Simulation summary

SevenNet-0 (machine-learned potential) gives Ta2WO8 (space group Cm) ((001) in-plane biaxial strain of +1.5%) (remark: without LO-TO splitting) a top zone-centre optical mode of 819 cm^-1.
PET-OMat-S (machine-learned potential) gives Ru2Pt3 (space group R-3m) (remark: without LO-TO splitting) a top zone-centre optical mode of 247 cm^-1.
r²SCAN gives TiNb2C2 (space group Immm) (remark: without LO-TO splitting) a top zone-centre optical mode of 641 cm^-1.
vdW-DF2 gives Sn2SiGe5 (space group Cm) (remark: without LO-TO splitting) a top zone-centre optical mode of 311 cm^-1.
r²SCAN gives Fr5CuO2Po (space group P4/mmm) (uniaxial strain ∥ [110]: +1%) (remark: without LO-TO splitting) a top zone-centre optical mode of 601 cm^-1.
GGA-PBEsol gives Rb2ZrClI3Br2 (space group Cm) (+3% uniaxial strain along [001]) (remark: without LO-TO splitting) a top zone-centre optical mode of 295 cm^-1.
r²SCAN predicts that NiCuN (space group P4/nmm) (at p = 12 GPa) (remark: without LO-TO splitting) has a top zone-centre optical mode of 560 cm^-1.
r²SCAN gives Ta3Ir (space group Pm-3n) (on the lattice of Mo3Ir) (remark: without LO-TO splitting) a top zone-centre optical mode of 309 cm^-1.
rVV10 predicts that Sr2CdI6 (space group C2/m) (on the lattice of Sr2MgI6) (remark: without LO-TO splitting) has a top zone-centre optical mode of 149 cm^-1.
GGA-PBEsol predicts that rhombohedral barium titanium oxide (space group R3m) (uniaxial strain ∥ [1-100]: -0.8%) (remark: without LO-TO splitting) has a top zone-centre optical mode of 514 cm^-1. In the lab, unstrained BaTiO3 (R3m) shows a highest zone-centre phonon of 522 cm⁻¹ (single crystal, Raman scattering).
LDA gives ZnHg3S4 (space group Amm2) (remark: without LO-TO splitting) a top zone-centre optical mode of 322 cm^-1.
optPBE-vdW predicts that chalcopyrite-type zinc tin antimonide (under biaxial strain of +3.6% in the (001) plane, other dimensions fixed) (remark: without LO-TO splitting) has a top zone-centre optical mode of 165 cm^-1.
SevenNet-0 (machine-learned potential) gives In6Al2O (space group Fm-3m) (on the lattice of Sc6Al2O) (remark: without LO-TO splitting) a top zone-centre optical mode of 376 cm^-1.
r²SCAN predicts that LuScZnIn (space group I4/mmm) ((110) in-plane biaxial strain of -3%) (remark: without LO-TO splitting) has a top zone-centre optical mode of 215 cm^-1.
GGA-PBEsol gives HfNi6Sb (space group P4/mmm) (remark: without LO-TO splitting) a top zone-centre optical mode of 250 cm^-1.
HSE predicts that TiW (space group Fd-3m) (at the lattice parameters of VW) (remark: without LO-TO splitting) has a top zone-centre optical mode of 286 cm^-1.